With HSE06+D3, we obtain for monoclinic C2H9N4O4P (Cc) (at 3 GPa) a lattice constant a of 6.503 Å, a lattice constant b of 6.372 Å, a lattice constant c of 15.54 Å, a density of 1.916 g/cm³, a mean distance to the nearest neighbour of 1.137 Å and a shortest distance from N to its first shell of neighbours of 1.011 Å. As measured, C2H9N4O4P (Cc) has a = 6.699, b = 6.842, c = 16.354 Å (single crystal, 293 K, single-crystal X-ray diffraction, on the paper's own axes). Calculations on Sn3Si3N8 (C2) (+0.5% uniaxial strain along [001]) with HSE06 hybrid DFT yield a lattice constant a of 9.701 Å, a lattice constant b of 7.000 Å, a lattice constant c of 6.787 Å, a density of 5.461 g/cm³, a mean distance to the nearest neighbour of 1.795 Å and a shortest distance from Si to its first shell of neighbours of 1.702 Å. With HSE06 hybrid DFT, we obtain for beta-lutetium pyrosilicate (at 4.5 GPa) a lattice constant a of 6.723 Å, a lattice constant b of 8.757 Å, a lattice constant c of 4.685 Å, a density of 6.373 g/cm³, a mean distance to the nearest neighbour of 1.721 Å and a shortest distance from Lu to its first shell of neighbours of 2.183 Å. When Lu2Si2O7 (C2/m) is measured, a = 6.762, b = 8.835, c = 4.711 Å (293 K, X-ray diffraction, on the paper's own axes). When Lu2Si2O7 (thortveitite type, monoclinic, C2/m) at ambient pressure is measured, the density is 6.23 g/cm³. Calculations on hexagonal SnTi2N (P6_3/mmc) (+1% biaxial strain in the (0001) plane) with r2SCAN meta-GGA yield a lattice constant a of 3.189 Å, a lattice constant c of 13.34 Å, a density of 6.457 g/cm³, a mean distance to the nearest neighbour of 2.322 Å, a shortest distance from N to its first shell of neighbours of 2.115 Å and a longest distance from N to its first shell of neighbours of 2.115 Å. With r²SCAN+D3(BJ), we obtain for ScHSSe (Cmc21) a lattice constant a of 3.814 Å, a lattice constant b of 17.80 Å, a lattice constant c of 5.074 Å, a density of 3.027 g/cm³, a mean distance to the nearest neighbour of 2.005 Å and a shortest distance from S to its first shell of neighbours of 2.539 Å. Calculations on tetragonal Hg2Cd2MgSe5 (I-4m2) with HSE06 hybrid DFT yield a lattice constant a of 4.331 Å, a lattice constant c of 30.54 Å, a density of 6.060 g/cm³ and a mean distance to the nearest neighbour of 2.640 Å. With HSE06 hybrid DFT, we obtain for tetragonal PdFeTi2Sb2 (I-42d) (at 2.5 GPa) a lattice constant a of 5.974 Å, a lattice constant c of 11.79 Å, a density of 7.916 g/cm³, a mean distance to the nearest neighbour of 2.537 Å, a shortest distance from Sb to its first shell of neighbours of 2.531 Å and a longest distance from Sb to its first shell of neighbours of 3.177 Å. Calculations on C10H8Cl2AgI2N2 (P-1) (-2.4% biaxial strain in the (001) plane) with r²SCAN+D3(BJ) yield a lattice constant a of 3.937 Å, a lattice constant b of 8.222 Å, a lattice constant c of 10.37 Å, a density of 2.956 g/cm³, a mean distance to the nearest neighbour of 1.365 Å and a shortest distance from Cl to its first shell of neighbours of 2.487 Å. Calculations on tetragonal MgZnSiAl2 (I4mm) with r2SCAN meta-GGA yield a lattice constant a of 4.028 Å, a lattice constant c of 10.83 Å, a density of 3.247 g/cm³, a mean distance to the nearest neighbour of 2.546 Å, a shortest distance from Mg to its first shell of neighbours of 3.022 Å and a longest distance from Mg to its first shell of neighbours of 3.508 Å. Calculations on Cu2CdSiSe4 (Pmn21) with r2SCAN meta-GGA yield a lattice constant a of 8.025 Å, a lattice constant b of 6.808 Å, a lattice constant c of 6.574 Å, a density of 5.395 g/cm³ and a mean distance to the nearest neighbour of 2.370 Å. With DFT (PBEsol), we obtain for monoclinic MnCuBaSe3 (P2_1/m) a lattice constant a of 8.017 Å, a lattice constant b of 3.990 Å, a lattice constant c of 8.965 Å, a density of 6.042 g/cm³, a mean distance to the nearest neighbour of 2.582 Å and a β of the conventional cell of 109.2 °. Calculations on orthorhombic CoNbGe (Pnma) (+1.5% uniaxial strain along [001]) with r2SCAN meta-GGA yield a lattice constant a of 6.295 Å, a lattice constant b of 3.702 Å, a lattice constant c of 7.204 Å, a density of 8.880 g/cm³, a mean distance to the nearest neighbour of 2.442 Å and a shortest distance from Co to its first shell of neighbours of 2.337 Å.